Calculated properties

r2SCAN+rVV10 run on Bi2RuO5 in C2/c, #15 finished: atomic volume = 12.7 Å³/atom
r²SCAN run on Ir6Ge in I4/mmm finished: atomic volume = 15.2 Å³/atom
r²SCAN run on Au2RuO3 in P-31m, #162 finished: atomic volume = 13.9 Å³/atom
r²SCAN run on SrAgNbO4 in Pc, #7 finished: atomic volume = 14.7 Å³/atom
r2SCAN+rVV10 run on NiHfSe4 in Pnma, #62 finished: atomic volume = 22.1 Å³/atom
r²SCAN run on ordered Ba0.5Sr0.5HfN2 in P2_1, #4 finished: atomic volume = 19.8 Å³/atom
r²SCAN run on Ti2Ga2N in Cm, #8 finished: atomic volume = 13.5 Å³/atom
r²SCAN run on NbCo2Pt in I4/mmm, #139 finished: atomic volume = 13.9 Å³/atom
r2SCAN+U run on ferric titanate in C2, #5 finished: atomic volume = 10.5 Å³/atom; vs experimental value: Fe2TiO5 (C2/c): volume = 10.43 Å³/atom (diffraction)
r²SCAN run on MgIn2Sn2Sb2 in R-3m, #166 finished: atomic volume = 31.7 Å³/atom
HSE06 run on La5AsP3 in Cm, #8 finished: atomic volume = 30.5 Å³/atom
r2SCAN+rVV10 run on BiSc3O6 in Ia-3, #206 finished: atomic volume = 13.0 Å³/atom
r2SCAN+rVV10 run on FeTa2Te6 in C2/m, #12 finished: atomic volume = 29.9 Å³/atom
r²SCAN run on BaPdSc2O6 in P312, #149 finished: atomic volume = 15.8 Å³/atom
r2SCAN+rVV10 run on P2S7 in P2_1/c, #14 finished: atomic volume = 24.5 Å³/atom
r2SCAN+rVV10 run on Ag2TaSbO6 in Imma, #74 finished: atomic volume = 13.8 Å³/atom
r²SCAN run on Sc3FeC4 in Immm, #71 finished: atomic volume = 11.2 Å³/atom; vs experimental value: volume = 11.16 Å³/atom (293 K, diffraction)
r2SCAN+U run on NiHf2O6 in P21212 finished: atomic volume = 11.2 Å³/atom
r2SCAN+rVV10 run on Cu2Mo2Te5 in P1, #1 finished: atomic volume = 23.9 Å³/atom
r2SCAN+rVV10 run on Mg5CrAs4 in P-3m1, #164 finished: atomic volume = 20.5 Å³/atom
r²SCAN run on Ru4C in R-3m, #166 finished: atomic volume = 12.0 Å³/atom
r²SCAN run on LaScHfO5 in I4/mmm, #139 finished: atomic volume = 16.2 Å³/atom
r²SCAN run on Mo4B in P4/nbm, #125 finished: atomic volume = 14.1 Å³/atom
r2SCAN+U run on Cd4Zn7CoMo12O48 in P1, #1 finished: atomic volume = 14.1 Å³/atom
r2SCAN+U run on InTiO3 in P2_1/c, #14 finished: atomic volume = 13.8 Å³/atom
r2SCAN+rVV10 run on Ga2GeSb in Pm finished: atomic volume = 24.7 Å³/atom
r²SCAN run on BaGa5Si3 in Pm, #6 finished: atomic volume = 21.8 Å³/atom
r²SCAN run on Nb2HgZn2Al2Si2 in Cmcm finished: atomic volume = 16.4 Å³/atom
r²SCAN run on Pd5CuTe in P4/mmm, #123 finished: atomic volume = 16.4 Å³/atom
r²SCAN run on monoclinic scandium oxyfluoride in P2_1/c, #14 finished: atomic volume = 11.4 Å³/atom; vs experimental value: volume = 11.46 Å³/atom (diffraction)
r2SCAN+rVV10 run on La2PdS5 in Pbam finished: atomic volume = 21.4 Å³/atom
r²SCAN run on Al4Ge3 in Imm2, #44 finished: atomic volume = 21.6 Å³/atom